DFT results

DFT-PBE predicts that a (11-20)-oriented SnGe2Se3 surface in P3m1 (film 4.0 angstroms in thickness) (remark: doubtful: it includes the strain energy of another functional's geometry) has a surface energy of 0.12 J/m2.
DFT-PBE predicts that a (001)-oriented Al surface (film 8.1 angstroms in thickness) has a surface energy of 0.99 J/m2. In experiments on Al (Fm-3m), the mean surface energy is 0.98 J/m².
DFT-PBE gives a (11-20)-oriented ordered Cd0.5Zn0.5O surface in R3m (film 8.4 angstroms in thickness) (remark: doubtful: it includes the strain energy of another functional's geometry) a surface energy of 0.62 J/m2.
DFT-r2SCAN gives a (001)-oriented FeSi-type RuSi surface in P213 (film 9.5 angstroms in thickness) (remark: doubtful: it includes the strain energy of another functional's geometry) a surface energy of 2.29 J/m2.
PET-OMat-S (machine-learned potential) gives the (001) surface of Te in Pm-3m (16.0 Å film) a surface energy of 0.11 J/m2.
PET-OMAD-S (machine-learned potential) gives a (110)-oriented CsCl-type TiOs surface (film 8.7 angstroms in thickness) a surface energy of 2.90 J/m2.
optB86b-vdW gives a (110)-oriented Mo surface (film 11.2 angstroms in thickness) (remark: doubtful: it includes the strain energy of another functional's geometry) a surface energy of 3.21 J/m2. Experimentally, Mo (Im-3m) has a mean surface energy of 3 J/m².
DFT-r2SCAN predicts that a (010)-oriented ordered In0.4Ga0.6As surface in Cm (film 6.2 angstroms in thickness) has a surface energy of 0.67 J/m2.
DFT-PBEsol gives the (100) surface of PtCu in C2/m (10.6 Å film) a surface energy of 2.17 J/m2.
rigid-ion Morse (force field) predicts that a (100)-oriented ordered Ge0.5Si0.5O2 surface in Pmn21 (film 5.6 angstroms in thickness) has a surface energy of 1.26 J/m2.
PET-MAD-S 1.6+D3(BJ) (machine-learned potential) gives the (100) surface of In2GaAl2Sb5 in Imm2 (4.5 Å film) a surface energy of 0.57 J/m2.
DFT (LDA) gives a (0001)-oriented beta-Ge3N4 surface (film 7.7 angstroms in thickness) (remark: doubtful: it includes the strain energy of another functional's geometry) a surface energy of 2.37 J/m2.
DFT-PBE gives a (111)-oriented Ni surface (film 16.2 angstroms in thickness) a surface energy of 1.91 J/m2. Measurements on Ni (Fm-3m) find a mean surface energy of 1.81 J/m² (solid-vapor, at the melting point).
DFT-r2SCAN gives a (11-20)-oriented BaSnF6 surface in R-3 (film 7.6 angstroms in thickness) (remark: doubtful: it includes the strain energy of another functional's geometry) a surface energy of 0.26 J/m2.
DFT-PBE predicts that a (100)-oriented low-temperature LaIr2Si2 surface (film 8.3 angstroms in thickness) has a surface energy of 1.59 J/m2.
PBE+D3 predicts that a (11-20)-oriented ordered In0.5Ga0.5As surface in P3m1 (film 8.4 angstroms in thickness) (remark: doubtful: it includes the strain energy of another functional's geometry) has a surface energy of 0.56 J/m2.
PET-OMAD-S (machine-learned potential) gives the (001) surface of La2SO6 in C2/c (12.1 Å film) a surface energy of 0.50 J/m2.
PET-MAD-S 1.6 (machine-learned potential) predicts that a (11-20)-oriented Ca2N surface in R-3m (film 3.6 angstroms in thickness) has a surface energy of 0.69 J/m2.
non-SCC DFTB+LJ (tight binding) predicts that a (110)-oriented c-BN surface (film 19.1 angstroms in thickness) has a surface energy of 1.74 J/m2.
rev-vdW-DF2 gives a (110)-oriented chalcopyrite ZnSnSb2 surface (film 8.9 angstroms in thickness) (remark: doubtful: it includes the strain energy of another functional's geometry) a surface energy of 0.54 J/m2.
SevenNet-0 (machine-learned potential) gives a (11-20)-oriented WTiC2 surface in P-6m2 (film 3.6 angstroms in thickness) a surface energy of 2.02 J/m2.
PET-MAD-S 1.6 (machine-learned potential) predicts that a (110)-oriented TaRe2 surface in I4/mmm (film 4.5 angstroms in thickness) has a surface energy of 2.88 J/m2.
DFT-r2SCAN predicts that a (311)-oriented Cu surface (film 10.8 angstroms in thickness) (remark: doubtful: it includes the strain energy of another functional's geometry) has a surface energy of 1.84 J/m2. When Cu (Fm-3m) is measured, the mean surface energy is 1.73 J/m².
DFT-PBEsol predicts that a (11-20)-oriented GaAl3As3Bi surface in R3m (film 10.3 angstroms in thickness) has a surface energy of 0.58 J/m2.